DFT results

WGe2 [I4/mmm], +2.4% biaxial strain in the (110) plane / DFT-r2SCAN / length of lattice vector a: 3.350 Å / unit-cell parameter c: 8.377 Å / ρ_calc: 11.63 g/cm^3 / mean nearest-neighbour (NN) spacing: 2.693 Å / shortest center-to-vertex distance in the Ge coordination polyhedron: 2.693 Å / longest Ge bond length in the first coordination shell: 2.840 Å [measured: unstrained WGe2 (I4/mmm): a = 3.32, c = 8.192 Å (powder, diffraction); unstrained WGe2 (MoSi2 type, I4/mmm): density 12.1 g/cm³ (X-ray density, Ge-rich limit of homogeneity range, X-ray powder diffraction)]
tetragonal CaMnRuGe2 [I-4m2], all spins aligned parallel / DFT-PBEsol / near-Fermi-level density of states (DOS, window half-width ≈ 0.4 eV): 0.511 states/eV per atom / near-EF spin polarization: -9.83 % / largest atomic spin magnetic moment: 2.701 μB
tetragonal K2Ca2SbBi [P4mm] / DFT-PBEsol / mean atomic volume: 38.7 Å^3/atom
trigonal MgZn5S5Se [P3m1] / HSEsol / computed minimum direct energy gap: 2.641 eV / hole effective mass (harmonic mean over directions): 0.451 m0